Computed values

[PBEsol+U] CaCu2O2 in I4_1/amd: calculated energy band gap = 1.8 eV
[HSE06] Sn2Te3 in P1, (001)-plane biaxial strain: -0.5%: cell length a = 6.473 Å, unit cell dimension b = 6.561 Å, unit-cell edge length c = 9.444 Å, ρ = 6.177 g/cc, mean nearest-neighbour distance = 2.878 Å, shortest center-to-vertex distance in the Sn coordination polyhedron = 2.925 Å
[HSE06] BaSrGeAs2 in P2_1, under biaxial strain of +1.5% in the (001) plane, other dimensions fixed: calculated energy band gap = 1.0 eV
[r²SCAN] RbH3Cu2S2O10 in C2/m (remark: not the ground state): magnetic moment = 0.1 μB per atom
[HSE06+D3(BJ)] Hf4Pt4BiSb3 in Fmm2: heat of formation = -0.7 eV atom⁻¹
[PBEsol] SrV10O15 in Cmce: cell length a = 11.38 Å, unit cell dimension b = 9.530 Å, unit-cell edge length c = 9.334 Å, ρ = 5.491 g/cc, mean nearest-neighbour distance = 1.956 Å, shortest center-to-vertex distance in the O coordination polyhedron = 1.868 Å; vs experiment: a = 11.574, b = 9.915, c = 9.324 Å (diffraction, on the paper's own axes)
[evGW0@r2SCAN] Pb2H7NS in Cc: calculated lowest direct band-gap energy E_dir = 2.978 eV
[r²SCAN] Zr6PdGa in Pm-3: density of states within about 0.2 eV of the Fermi energy = 1.113 states/eV per atom
[TM] NaTlAs in C2/m (remark: doubtful: it includes the strain energy of another functional's geometry): heat of formation = -0.2 eV atom⁻¹
[SCAN+rVV10] CaCu3PdZn2 in Fmm2, (001)-plane biaxial strain: +1.6%: density of states within about 0.2 eV of the Fermi energy = 0.347 states/eV per atom
[HSE06] InSb in Cmcm, +1.5% [010]/[100] shear strain: density of states within about 0.4 eV of the Fermi energy = 0.324 states/eV per atom
[r²SCAN] RaAg2SiSe4 in I222: heat of formation = -0.9 eV atom⁻¹
[HSE06] MgHg2ZnTe4 in Pmm2, -3% uniaxial deformation along [001], cell otherwise fixed: calculated lowest direct band-gap energy E_dir = 1.254 eV, harmonic average of the effective mass of holes over crystal directions = 0.204 m0, elastic strain energy = 5.208 meV atom⁻¹, longitudinal stress in uniaxial tension (+) or compression (−) = -1.684 GPa
[r²SCAN] Zn2SSe in R3m, at a pressure of 4.5 GPa: cell length a = 3.834 Å, unit-cell edge length c = 18.82 Å, ρ = 5.027 g/cc, mean nearest-neighbour distance = 2.319 Å, shortest center-to-vertex distance in the Zn coordination polyhedron = 2.287 Å, distance from Zn to its farthest first-shell neighbor = 2.408 Å
[HSE06] SrCu2O3 in Pmmn, (010)-plane biaxial strain: +1.6%: density of states within about 0.4 eV of the Fermi energy = 0.199 states/eV per atom
[HSE06] Ba2Au4Sn2SeS5Te2 in P1: calculated lowest direct band-gap energy E_dir = 1.433 eV